Simulation summary

Ti2TaC in P63/mmc, at 15 GPa by PBEsol+DMFT => largest lasting moment of a d shell in the paramagnet 0.096 μB, largest instantaneous moment of a d shell 1.549 μB, mass enhancement of the quasiparticles 1.071
In3S4 in No. 227 by r²SCAN => lattice constant a 11.05 Å, density 4.651 g/cm³, mean distance to the nearest neighbour 2.588 Å, shortest distance from In to its first shell of neighbours 2.554 Å, longest distance from In to its first shell of neighbours 2.674 Å [observed: a = 10.724 Å (diffraction)]
GaSb, under biaxial strain of -2.4% in the (001) plane by r²SCAN (remark: without LO-TO splitting) => highest zone-center phonon frequency 234 cm⁻¹ [observed: GaSb (F-43m): highest zone-centre phonon 226 cm⁻¹ (by Raman scattering, on a bulk sample)]
InS in No. 58, [100] axis strained uniaxially by -1.5% by WC => calculated band gap 1.53 eV [observed: unstrained InS (orthorhombic, Pnnm): band gap 1.9 eV]
CsCuF6 in No. 148 by optB86b-vdW (remark: doubtful) => mean electron effective mass 3.63 electron masses
Mg2Ge3ZnS6 in No. 10, under 9 GPa pressure by r²SCAN+rVV10 => density of states within about 0.4 eV of the Fermi level 0.051 states/eV per atom
ReSTe in No. 216, [110] axis strained uniaxially by +3% by SCAN0 => calculated smallest direct gap 1.612 eV
Fe7Co in No. 166 by EAM (force field) (remark: without LO-TO splitting) => highest zone-center phonon frequency 280 cm⁻¹
Na8Mo2N4SO3 in No. 1 by HSE => calculated smallest direct gap 3.529 eV
alpha-GeSe in Pnma, +0.75% uniaxial strain along [010] by DD-RSH-CAM => calculated band gap 1.33 eV [observed: unstrained GeSe (orthorhombic, Pnma): band gap 1.16 eV]
ZrNiSi2 in Cmcm by optB86b-vdW => calculated band gap 0.00 eV
SiSe2 in No. 164, under biaxial strain of +2.25% in the (0001) plane by PBEsol+D3(BJ) => hole mass (harmonic mean over directions) 0.958 m_e
ordered Sr0.5Ca1.5IrAgN in No. 69 by LDA => calculated band gap 0.00 eV
NiAs-type BaO in No. 194 by revM06 => calculated smallest direct gap 5.431 eV, median energy of the optical transitions 11.02 eV [observed: BaO (NaCl type, Fm-3m): smallest direct gap 3.98 eV (single crystal, 2 K, direct gap at X point)]
ordered Cd0.5Zn0.5O in No. 156, [1-100] axis strained uniaxially by -0.5% by GGA-PBEsol => energy relative to the unstrained cell 0.098 meV/atom, uniaxial stress, positive in tension -0.365 GPa
Ba6Bi3Se2 in No. 139 by MACE-MPA-0 (machine-learned potential) => formation energy -1.19 eV per atom
TiNi2Al in No. 123 by PET-OMat-S (machine-learned potential) => volume 12.9 Å³ per atom
Co2Ti3Ge4 in No. 12 by r²SCAN => density of states within about 0.2 eV of the Fermi level 0.593 states/eV per atom
CuZnP2O7 in No. 5 by HSE => calculated band gap 3.47 eV
W2RuCo3 in R-3m by PET-OMat-S (machine-learned potential) => shear modulus (Hill average) 115.3 GPa, Young's modulus (Hill average) 300.4 GPa, elastic constant C11 410.3 GPa, elastic constant C12 171.1 GPa, elastic constant C13 182.1 GPa, elastic constant C33 397.0 GPa
Zr3Pt4As4 in No. 121 by GGA-PBEsol (remark: without LO-TO splitting) => highest zone-center phonon frequency 250 cm⁻¹
Mn2PdAuSb2 in P-4m2 by r²SCAN => net magnetic moment 1.51 μB per atom
Fe4CoNi2 in No. 42 by GGA-PBEsol => formation energy 0.02 eV per atom
Ag9InSn2 in No. 187, +3% biaxial strain in (0001), no Poisson relaxation by PET-OMat-S (machine-learned potential) => energy relative to the unstrained cell 14.71 meV/atom, mean in-plane stress, positive in tension 3.442 GPa